First-principles data

Y$_3$O$_3$Se in R$\bar{3}$ | HSE06 | computed lowest direct bandgap: 1.57 eV | computed fundamental gap including spin–orbit effects: 1.06 eV
KBaNpS$_4$ in I4mm | HSE06 | computed lowest direct bandgap: 1.51 eV
HoYCr$_2$O$_8$ in F222 | HSE06 (remark: 4f levels left out) | computed lowest direct bandgap: 2.31 eV
CsTlMgBr$_6$ in P312 | HSE06 | computed lowest direct bandgap: 2.78 eV | computed fundamental gap including spin–orbit effects: 2.64 eV | computed smallest same-k valence-to-conduction gap with SOC: 2.64 eV
Mn(SO$_2$)$_2$(AsF$_6$)$_2$ in Fdd2 | HSE06 | computed lowest direct bandgap: 4.29 eV
Fe$_2$OsBr$_8$ in C2/m | HSE06 | computed lowest direct bandgap: 1.49 eV
C$_9$H$_{13}$N$_5$O$_5$ in P2$_1$ | HSE06 | computed lowest direct bandgap: 3.58 eV | computed fundamental gap including spin–orbit effects: 3.58 eV
Cs$_4$AuBrF$_2$ in I4/mmm | HSE06 | computed lowest direct bandgap: 3.54 eV | computed fundamental gap including spin–orbit effects: 3.23 eV | computed smallest same-k valence-to-conduction gap with SOC: 3.23 eV
C11H9F2N3O in P-1 | r2SCAN+rVV10 | computed lowest direct bandgap: 3.53 eV
BiAuS$_2$ in P1 | r2SCAN+rVV10 | computed lowest direct bandgap: 1.09 eV | computed fundamental gap including spin–orbit effects: 0.51 eV
AgPuBr$_6$ in C2/m | HSE06 | computed lowest direct bandgap: 1.17 eV
KFe$_2$(HSeO$_3$)(SeO$_3$)$_3$ in P2 | HSE06 | computed lowest direct bandgap: 3.45 eV
C$_6$H$_6$O$_6$U in Pnnm | HSE06 | computed lowest direct bandgap: 4.01 eV | computed fundamental gap including spin–orbit effects: 3.90 eV | computed smallest same-k valence-to-conduction gap with SOC: 3.90 eV
C11H10O3 in P21 | HSE06 | computed lowest direct bandgap: 2.68 eV | computed fundamental gap including spin–orbit effects: 2.65 eV
YAB (yttrium aluminum borate) in R32 | HSE06 | computed lowest direct bandgap: 7.42 eV | computed fundamental gap including spin–orbit effects: 7.36 eV; vs observed: optical gap = 7.5 eV (ultraviolet transmission cutoff), optical gap = 7.29 eV (vacuum-ultraviolet transmission cutoff)
Sn$_2$Sb$_2$Te$_4$S in P$\bar{3}$m1 | HSE06 | computed lowest direct bandgap: 0.34 eV | computed fundamental gap including spin–orbit effects: 0.08 eV | computed smallest same-k valence-to-conduction gap with SOC: 0.08 eV